revPBE gives GaScCl₆ [R3, no. 146] an electron effective mass m* of 1.73 m₀.

rev-vdW-DF2 gives WMo₂ [C2/m, no. 12] (strained +1.8% in shear between [010] and [001]) a theoretical E_gap of 0.00 eV.

DFT-PBEsol gives RuFe₂Pd [P4/mmm, no. 123] (remark: not the ground state) a net spin moment of 1.70 μ_B/atom.

SevenNet-l3i5+D3(BJ) (machine-learned potential) predicts that ordered Sn₀.₅Ge₀.₂₅Si₀.₂₅O₂ [I4̄, no. 82] has a V/N of 10.3 A^3/atom.

DFT-PBE predicts that PtIn₂ [Fm3̄m, no. 225] has a formation energy of -0.45 eV per atom.

CHGNet 0.3.0 (machine-learned potential) gives BaZnF₄ [Cmc2₁, no. 36] (under uniaxial strain of +0.5% in the [100] direction) a strain energy of 0.088 meV atom⁻¹ and an axial stress under uniaxial loading (tensile positive) of 0.363 GPa.

DFT-PBE predicts that covellite CuS [P6₃/mmc, no. 194] (under uniaxial strain of +2.4% in the [0001] direction) has a D(E) averaged from about 0.4 eV below to about 0.4 eV above EF of 0.319 states/eV per atom, a strain energy of 4.207 meV atom⁻¹ and an axial stress under uniaxial loading (tensile positive) of 3.305 GPa.

DFT-PBE predicts that ScNbFe₄ [P6̄m2, no. 187] has a D(E) averaged from about 0.4 eV below to about 0.4 eV above EF of 1.027 states/eV per atom, a spin polarisation of the electronic states near the Fermi level of -3.64 % and a largest local spin magnetic moment μ_spin of 1.781 μ_B.

DFT-PBEsol gives Ba₂CuO₂Cl [R3̄m, no. 166] (biaxially strained by +2% in the (0001) plane) a lowest ω_opt(Γ) (< 0 if imaginary) of 45.67 cm^-1, an average high-frequency dielectric constant of 3.747, a zero-frequency electronic refractive index (directional average) of 1.936 and a ne − no of -0.093.

DFT-PBE gives MoFe [P4/mmm, no. 123] a D(E) averaged from about 0.2 eV below to about 0.2 eV above EF of 0.823 states/eV per atom, a spin polarisation of the electronic states near the Fermi level of -15.28 % and a largest local spin magnetic moment μ_spin of 2.593 μ_B.

r2SCAN+rVV10 gives TaNbMoP₃ [Amm2, no. 38] (under uniaxial strain of +2% in the [100] direction) a D(E) averaged from about 0.4 eV below to about 0.4 eV above EF of 0.353 states/eV per atom.

GW (G₀W₀@LDA) predicts that ordered W₀.₅Mo₀.₅S₂ [P6̄m2, no. 187] (biaxially strained by +2% in the (0001) plane) has a theoretical E_gap of 1.08 eV. In the lab, unstrained W0.5Mo0.5S2 (alloy, P63/mmc) shows a band gap of 1.4 eV (photoluminescence at ambient conditions).

GW (G₀W₀@PBE) gives InGa2P2As [Imm2] a theoretical smallest valence-to-conduction band gap at the same k-point of 1.486 eV.

DFT-PBE gives Pt₃Hg₃Mg₂ [Pm, no. 6] a V/N of 19.4 A^3/atom.

DFT-PBE gives Cs6O2ICl [P-6m2] a V/N of 41.3 A^3/atom.

DFT-r2SCAN gives defect chalcopyrite CdGa₂Se₄ (under biaxial strain of +1.5% in the (110) plane, other dimensions fixed) a mean nearest-neighbour distance of 2.466 Å, a d_min(Cd–first shell) of 2.672 Å and a distance from cadmium to the furthest atom in its first coordination sphere of 2.682 Å.

PBE+D3 gives Ag2CO3 [P21/m] an electron effective mass m* of 0.74 m₀.

DFT-r2SCAN predicts that CuRuIrNi [F-43m] has a D(E) averaged from about 0.2 eV below to about 0.2 eV above EF of 1.100 states/eV per atom and a mean Fermi velocity ⟨vF⟩ of 2.108 10⁵ m/s.

PET-MAD-S 1.6 (machine-learned potential) gives SiGe [Pmma] (-2.4% uniaxial strain along [001], other dimensions held) a lowest ω_opt(Γ) (< 0 if imaginary) of 107.1 cm^-1.

DFT (LDA) gives an atomically thin sheet of InSe an electron affinity χ of 4.50 eV.

DFT-PBEsol gives CoCr₂O₄ spinel (under biaxial strain of -2.4% in the (001) plane, other dimensions fixed) (remark: doubtful) a strain energy of 17.21 meV atom⁻¹.

MACE-MPA-0 (machine-learned potential) gives Ti₂PtZn [P4/mmm, no. 123] a formation energy of -0.53 eV per atom.

DFT (LDA) gives Ni₂NBr [P4̄m2, no. 115] a D(E) averaged from about 0.2 eV below to about 0.2 eV above EF of 0.722 states/eV per atom and a mean Fermi velocity ⟨vF⟩ of 2.294 10⁵ m/s.

DFT-r2SCAN gives Ta3Nb4VN8 [Cm] (+1.2% biaxial strain in the (001) plane) an a of 16.42 Å, a b of 2.964 Å, a lattice parameter c of 7.599 Å, a ρ of 10.38 g/cm3, a mean nearest-neighbour distance of 2.194 Å and a d_min(Ta–first shell) of 2.187 Å.

HSE06@PBE predicts that InGaAlP₃ [P3m1, no. 156] (strained +3% in shear between [0001] and [112̄0]) has a theoretical E_gap of 1.73 eV.

optB86b-vdW+U gives ordered K₀.₅Na₀.₅CrSe₂ [C2/m, no. 12] (ferromagnetic order) a hole conductivity effective mass (directional harmonic mean) of 0.497 m₀ and a largest local spin magnetic moment μ_spin of 3.355 μ_B.

PBE+D3(BJ) gives ordered In₀.₂₅Ga₀.₇₅Te [P3m1, no. 156] (under uniaxial strain of +0.5% in the [11̄00] direction) an a of 4.153 Å, a lattice parameter c of 33.45 Å, a ρ of 5.565 g/cm3, a mean nearest-neighbour distance of 2.629 Å, a d_min(Ga–first shell) of 2.444 Å and a distance from gallium to the furthest atom in its first coordination sphere of 2.708 Å.

AM05 predicts that GePb₃ [P4̄m2, no. 115] has a V/N of 36.5 A^3/atom.

DFT-r2SCAN gives CoPt₃GeSi₃ [Pm, no. 6] (under uniaxial strain of +1.5% in the [100] direction) a D(E) averaged from about 0.2 eV below to about 0.2 eV above EF of 0.279 states/eV per atom.

DFT-PBE predicts that CuMnO₂ [P4/mmm, no. 123] (at a pressure of 1.5 GPa) has a D(E) averaged from about 0.4 eV below to about 0.4 eV above EF of 0.366 states/eV per atom and a largest local spin magnetic moment μ_spin of 4.101 μ_B. When CuMnO2 (triclinic low-temperature crednerite (C-1 setting), P-1) at ambient pressure is measured, the ordered moment is 3.03 μB (for Mn, 4 K, neutron powder diffraction).

DFT-PBE predicts that PdMnSbBi [P3m1, no. 156] (biaxially strained by +1.5% in the (0001) plane) has a theoretical E_gap of 0.00 eV.

DFT-PBEsol gives Ta₂Cu [P4/mmm, no. 123] a compression modulus of 177 GPa.